Computed values

[PBEsol] zircon-type LuPO₄: bulk modulus = 157 GPa; vs experiment: bulk modulus = 184 GPa (powder, high-pressure X-ray diffraction)
[PBEsol] rock-salt ScP [Fm-3m]: bulk modulus = 105 GPa
[Tersoff (force field)] zincite (ZnO), ε_biax = -1.5% in the (0001) plane: energy relative to the unstrained cell = 3.739 meV/atom, mean in-plane stress, positive in tension = -3.439 GPa
[LDA] WTa [P4/nmm], 2/2 superlattice: density of states within about 0.4 eV of the Fermi level = 0.589 states/eV per atom
[PBEsol] antifluorite Rb₂S, at p = 6 GPa: volume = 30.5 Å³/atom; vs experiment: Rb2S (Fm-3m) at ambient pressure: volume = 37.31 Å³/atom (diffraction)
[PBEsol] purple plague (Al₂Au), ε_biax = +1.6% in the (110) plane: volume = 18.3 Å³/atom; vs experiment: unstrained Al2Au (Fm-3m): volume = 18.00 Å³/atom (diffraction)
[PBEsol] rock salt TiN [Fm3̄m], under uniaxial strain of +3.6% in the [001] direction, other dimensions fixed: mean distance to the nearest neighbour = 2.102 Å, shortest distance from Ti to its first shell of neighbours = 2.102 Å, longest distance from Ti to its first shell of neighbours = 2.178 Å
[PBE] fluorite-type LaH2 [Fm-3m]: volume = 15.1 Å³/atom; vs experiment: volume = 15.17 Å³/atom (diffraction)
[r²SCAN] α-GeTe, ε_biax = -1% in the (0001) plane: strain normal to the (0001) plane = 1.246 %
[PBEsol on HSE06 bands + spin-orbit coupling] cubic BSb: electron mobility at 300 K (mean over directions) = 377.3 cm²/(V s), hole mobility at 300 K (mean over directions) = 1858 cm²/(V s)
[PBEsol] ZnTe [F4̄3m]: density = 5.741 g/cm³, mean distance to the nearest neighbour = 2.627 Å, lattice constant a = 6.067 Å, shortest distance from Zn to another atom = 2.627 Å; vs experiment: density = 5.639 g/cm³ (zincblende), a = 6.1 Å (cubic)
[LAK] GePbC2 [P-4m2]: hole mass (harmonic mean over directions) = 0.091 m_e
[PET-OMAD-S (machine-learned potential)] calcite-type ScBO3 [R-3c]: elastic constant C44 = 72.39 GPa, Poisson's ratio (Hill average) = 0.299, longitudinal speed of sound in a polycrystal = 8.818 km/s, transverse speed of sound in a polycrystal = 4.719 km/s, elastic Debye temperature = 729.7 K
[PET-MAD-S 1.6 (machine-learned potential)] Mo₂W [P3̄m1]: energy of formation = 0.00 eV/atom
[r²SCAN] gamma-AlTi (remark: without LO-TO splitting): top optical phonon = 316 cm-1
[PBEsol] BeZnS2 [P3m1], +2% uniaxial strain along [0001]: hole mass (harmonic mean over directions) = 0.533 m_e, energy relative to the unstrained cell = 3.338 meV/atom, uniaxial stress, positive in tension = 3.337 GPa
[rev-vdW-DF2] Zn₂MgO₃ [I4̄m2], +2% (100) biaxial strain, out-of-plane dimension fixed: computed smallest direct gap = 1.320 eV; vs experiment: Zn2MgO3 (alloy, P63mc): band gap = 3.99 eV (film, optical transmission)
[r2SCAN+D4] ordered AlP₀.₅As₀.₅ [R3m] (remark: doubtful: it includes the strain energy of another functional's geometry): energy of formation = -0.66 eV/atom
[PBEsol] ScZr₂B₆ [R3̄m]: longitudinal speed of sound in a polycrystal = 10.06 km/s, transverse speed of sound in a polycrystal = 6.581 km/s, elastic Debye temperature = 996.4 K
[PBEsol] Hg₂Na [Fd3̄m] (remark: without LO-TO splitting): top optical phonon = 141 cm-1
[r²SCAN] cubic SnMg₂: energy of formation = -0.26 eV/atom; vs experiment: formation enthalpy = -78.4 kJ/mol
[PET-OMAD-S (machine-learned potential)] rock salt BaS [Fm3̄m]: shear modulus (Hill average) = 23.84 GPa, Young's modulus (Hill average) = 60.74 GPa, elastic constant C11 = 100.2 GPa, elastic constant C12 = 17.11 GPa, elastic constant C44 = 16.15 GPa, Poisson's ratio (Hill average) = 0.274
[PBEsol] C15 Rh₂Sr: bulk modulus = 125 GPa
[PET-OMAD-S (machine-learned potential)] TiTaC₂ [R3̄m]: volume = 10.4 Å³/atom